Simulation summary

With SevenNet-l3i5 (machine-learned potential), we obtain for BaFe₂P₂O₈ [P1̄, No. 2] (+0.8% axial strain in the [010] direction) a volume of 13 Å³ per atom.
With GGA-PBE, we obtain for Pd₂SiGe [P2₁, No. 4] (-1% axial strain in the [010] direction) a volume of 16 Å³ per atom.
Calculations on CaLa₂FeO₆ [R3̄, No. 148] (-0.5% axial strain in the [0001] direction) with PET-OMat-S (machine-learned potential) yield a volume of 13 Å³ per atom.
Calculations on La₂Mn₃AuSi₄ [P4̄m2, No. 115] with r²SCAN (remark: doubtful) yield a volume of 19 Å³ per atom.
With MACE-MPA-0 (machine-learned potential), we obtain for W₃TeO₁₂ [Pmmm, No. 47] a volume of 14 Å³ per atom.
With GGA-PBE, we obtain for Mg₂AsCl [P3m1, No. 156] (+1.2% isotropic strain within the (0001) plane) a volume of 24 Å³ per atom.
With GGA-PBE, we obtain for HfMoWTiO₈ [Pmmm, No. 47] (+1% isotropic strain within the (100) plane) a volume of 12 Å³ per atom.
Calculations on BaMgHfZrO6 [Pmmm] with GGA-PBE yield a volume of 14 Å³ per atom.
Calculations on Cd₂ZnS₃ [I4̄m2, No. 119] (+2% axial strain in the [100] direction) with MACE-MPA-0 (machine-learned potential) yield a volume of 24 Å³ per atom.
Calculations on TaRuO₄ [Cmmm, No. 65] with GGA-PBE yield a volume of 12 Å³ per atom.
With SevenNet-0 (machine-learned potential), we obtain for Mg₃N [P6₃22, No. 182] a volume of 16 Å³ per atom.
With GGA-PBEsol, we obtain for GaVC₂ [P3m1, No. 156] (+3.6% isotropic strain within the (0001) plane) a volume of 12 Å³ per atom.
With rev-vdW-DF2, we obtain for Ge₂SSe [Pmn2₁, No. 31] a volume of 22 Å³ per atom.
Calculations on Ni2GeSi [Pmc21] with SevenNet-l3i5 (machine-learned potential) yield a volume of 13 Å³ per atom.
With r²SCAN, we obtain for Cd₃Al₂Si₃C₂ [P6̄m2, No. 187] (under 3 GPa pressure) a volume of 17 Å³ per atom.
With rigid-ion Morse (force field), we obtain for TiSi2O6 [C2/c] a volume of 12 Å³ per atom.
With GGA-PBEsol, we obtain for GdRu₄Ga₈ [I4/mmm, No. 139] (+1.5% isotropic strain within the (001) plane) a volume of 16 Å³ per atom.
With MACE-MPA-0 (machine-learned potential), we obtain for SRO (SrRuO₃) [P4/mbm, No. 127] a volume of 13 Å³ per atom. In experiments on SrRuO3 (Pnma), the volume is 12.08 Å³/atom (diffraction).
Calculations on FeCoB [Cm, No. 8] (+0.8% axial strain in the [010] direction) with GGA-PBEsol yield a volume of 9 Å³ per atom.
Calculations on Al6P5As [P3m1] (at 3 GPa) with GGA-PBEsol yield a volume of 20 Å³ per atom.
With GFN1-xTB (tight binding), we obtain for 1T-tungsten disulfide a volume of 16 Å³ per atom. In the lab, WS2 (R3m) shows a volume of 17.74 Å³/atom (diffraction).
Calculations on L12 Pd₃Au (+2% isotropic strain within the (110) plane) with PET-OMAD-S (machine-learned potential) yield a volume of 15 Å³ per atom.
Calculations on C15 CaAl₂ [Fd3̄m, No. 227] with PET-OMat-S (machine-learned potential) yield a volume of 21 Å³ per atom. When CaAl2 (Fd-3m) is measured, the volume is 21.49 Å³/atom (diffraction).
With MACE-MPA-0 (machine-learned potential), we obtain for SnCdZn₂O₄ [Pm, No. 6] a volume of 15 Å³ per atom.
Calculations on TiZrN₂ [P6̄m2, No. 187] (+1% isotropic strain within the (101̄0) plane) with GGA-PBE yield a volume of 11 Å³ per atom.
With LDA, we obtain for Ti₅Nb₂N₇ [C2/m, No. 12] (ordering with C2/m symmetry, 33% of pairs unlike) a volume of 10 Å³ per atom.
Calculations on NaLiNb₂O₆ [R3, No. 146] (+2% axial strain in the [0001] direction) with GGA-PBEsol yield a volume of 11 Å³ per atom.
Calculations on rock-salt SrSe [Fm-3m] with LDA yield a volume of 29 Å³ per atom. In the lab, SrSe (Fm-3m) shows a volume of 30.23 Å³/atom (diffraction).
Calculations on TiB [Pnma] with LDA yield a volume of 10 Å³ per atom. In the lab, it shows a volume of 10.67 Å³/atom (diffraction).
With GGA-PBE, we obtain for CaRh2O4 [Fd-3m] (+3% uniaxial strain along [111]) a volume of 13 Å³ per atom. Measurements on unstrained CaRh2O4 (Pnma) find a volume of 10.48 Å³/atom (diffraction).
Calculations on CdHgBr₂I₂ [P4̄m2, No. 115] (-3% isotropic strain within the (001) plane) with PBE+D3(BJ) yield a volume of 36 Å³ per atom.
Calculations on InGaAlP₃ [P3m1, No. 156] with GGA-PBE yield a volume of 23 Å³ per atom.